Computed values

## tetragonal V8FeCoZn2 [I4/mmm, No. 139]
DFT (r2SCAN) results
remark: doubtful
formation energy from the elements: 0.00 eV/atom

## monoclinic PbZrO3 [P21/m, No. 11], uniaxially strained by +2.4% along [010]
SCAN0 results
computed smallest direct gap: 5.114 eV

## cubic Ti6RuPd [Pm-3, No. 200]
MS-PBEl results
DOS near EF (about ±0.2 eV): 1.340 states/eV per atom

## trigonal Pb2H3Br [P-3m1, No. 164]
DFT (r2SCAN) results
median of the optical transition energies: 4.265 eV

## rhombohedral PdNi5Te6Se2 [R3m, No. 160]
DFT (PBEsol) results
DOS near EF (about ±0.4 eV): 0.599 states/eV per atom

## oxammite (C2H10N2O5)
rVV10 results
conduction-band effective mass: 1.77 m_e

## cubic TiSb [P213, No. 198]
LDA (VWN) results
DOS near EF (about ±0.2 eV): 0.547 states/eV per atom

## rhombohedral MgCdSe2 [R-3m, No. 166]
PET-OMAD-S (machine-learned potential) results
volume: 21.4 Å^3/atom

## NaBa2PtO6 [P4/mmm]
DFT (r2SCAN) results
DOS near EF (about ±0.2 eV): 1.189 states/eV per atom

## Ru5InAl4 [P4/mmm]
r²SCAN+rVV10 results
DOS near EF (about ±0.2 eV): 0.822 states/eV per atom

## hexagonal CaRh3Ge2 [P6/mmm, No. 191], -3% strain along the [0001] axis, no transverse cell relaxation
rSCAN results
remark: doubtful: the k-mesh, or the interpolation on it, may be too coarse
DOS near EF (about ±0.2 eV): 0.285 states/eV per atom

## Sr3CdPtO6 [R-3c]
DFT (PBEsol) results
volume: 14.0 Å^3/atom
expt.: volume 14.14 Å³/atom (293 K, diffraction)

## Ac2SeTeH2 [P-3m1]
SevenNet-l3i5 (machine-learned potential) results
elastic constant C44: 27.32 GPa
ν (Hill average): 0.267
longitudinal sound speed in the polycrystalline material: 3.383 km s⁻¹
polycrystalline transverse sound velocity: 1.908 km s⁻¹
θD from the mean sound velocity: 219.8 K

## monoclinic Ti6TaAl5 [P2/m, No. 10]
r²SCAN+rVV10 results
remark: doubtful: it includes the strain energy of another functional's geometry
formation energy from the elements: -0.36 eV/atom

## hexagonal Lu3CuGeS7 [P63, No. 173], at 2.5 GPa
DFT (PBEsol) results
volume: 18.3 Å^3/atom

## rhombohedral KSbSeTe [R3m, No. 160]
LAK results
volume: 33.9 Å^3/atom

## SrZn2O3 [Immm]
SevenNet-0 (machine-learned potential) results
frequency of the lowest Γ-point optical mode (negative values denote imaginary frequencies): 92.66 cm⁻¹

## Eu2In6Cd [P-3m1]
DFT (r2SCAN) results
polycrystalline transverse sound velocity: 1.506 km s⁻¹
θD from the mean sound velocity: 168.0 K

## orthorhombic BaAu2AlGa [Pmm2, No. 25], +3.6% shear, axes [010] and [001]
SOGGA11 results
DOS near EF (about ±0.2 eV): 0.579 states/eV per atom

## CuAgHgSiS4 [I-4]
hybrid DFT (HSE06) results
a-axis length: 5.549 Å
cell parameter along the c axis: 10.88 Å
density: 5.238 g/cm³
average nearest-neighbor distance: 2.269 Å

## Ca2MnSbO6 [C2/m], +3.6% shear strain between [001] and [010]
DFT (PBEsol) results
remark: not the ground state
magnetic moment per atom: 0.40 μB per atom

## Ca5Ag4Al [P4/mmm]
DFT (PBEsol) results
bulk elastic modulus: 42 GPa

## monoclinic Co2Pt2Ni3 [C2/m, No. 12], uniaxially strained by +0.8% along [010]
DFT (PBEsol) results
DOS near EF (about ±0.2 eV): 1.064 states/eV per atom
spin polarisation in the vicinity of the Fermi level: -68.00 %
largest local spin magnetic moment μ_spin: 1.817 Bohr magnetons
elastic strain energy: 0.433 meV atom⁻¹
σ (uniaxial, tension positive): 1.393 GPa

## PbSn4S5 [R-3m], +1.2% uniaxial strain along [0001]
DFT (PBEsol) results
average lateral strain: -0.422 %